Computed values

At the r2SCAN+D3(BJ) level, MoWS4 in P-6m2 shows an average volume per atom of 17.9 A^3/atom.
At the GGA-PBEsol level, cubic NbMnFeSn in F-43m shows an average volume per atom of 14.0 A^3/atom.
At the optPBE-vdW level, MoCo2NiAl2 in I4mm shows an average volume per atom of 12.3 A^3/atom.
At the HSE level, Cs2KRbSeS in I212121 shows an average volume per atom of 43.7 A^3/atom.
According to MACE-MPA-0 (machine-learned potential), rocksalt TaO has an average volume per atom of 11.1 A^3/atom. As measured, TaO (Fm-3m) has a volume of 10.81 Å³/atom (diffraction).
According to r²SCAN, Ta5Mo in Cmmm has an average volume per atom of 17.6 A^3/atom.
According to BEEF-vdW, tetragonal SnSi5 in I-4m2 (P = 3 GPa) has an average volume per atom of 21.9 A^3/atom.
According to r2SCANh+SOC, trigonal CaZrP2O8 in P-3m1 has an average volume per atom of 13.1 A^3/atom.
At the PET-MAD-S 1.6 (machine-learned potential) level, gamma-In2S3 in P-3m1 shows an average volume per atom of 23.1 A^3/atom. Measurements on In2S3 (R-3c) find a volume of 21.83 Å³/atom (diffraction).
According to WC, cubic Au3Cu in Pm-3m (uniaxial [111] strain of -3%) has an average volume per atom of 15.7 A^3/atom. As measured, unstrained Au3Cu (Pm-3m) has a volume of 15.58 Å³/atom (diffraction).
According to PET-OMAD-S (machine-learned potential), Hf2TaNbGe2 in Immm has an average volume per atom of 17.9 A^3/atom.
According to r²SCAN, Ta3W5N8 in C2/m has an average volume per atom of 10.3 A^3/atom.